First-principles data

## CuAu-ordered GaInP$_{2}$
PBE results
formation energy per atom: -0.32 eV atom⁻¹

## C$_{2}$TaTi (R3m)
PBEsol results
formation energy per atom: -0.14 eV atom⁻¹

## AlB2-type NbB2 (P6/mmm)
r²SCAN results
formation energy per atom: -0.76 eV atom⁻¹
experiment: formation enthalpy -247 kJ/mol (298 K, oxygen bomb calorimetry)

## MoN$_{2}$Nb (P6$_{3}$/mmc)
PBEsol results
formation energy per atom: -0.94 eV atom⁻¹

## LuRu$_{2}$Sn (Fm$\bar{3}$m)
LDA results
formation energy per atom: -0.39 eV atom⁻¹

## Cd$_{2}$MgTe$_{3}$ (P3m1)
LDA results
formation energy per atom: -0.52 eV atom⁻¹

## InN$_{2}$Sc (R3m)
PBEsol results
formation energy per atom: -0.88 eV atom⁻¹

## HgMgSe$_{2}$ (P3m1)
PET-MAD-S 1.6 (machine-learned potential) results
formation energy per atom: -0.85 eV atom⁻¹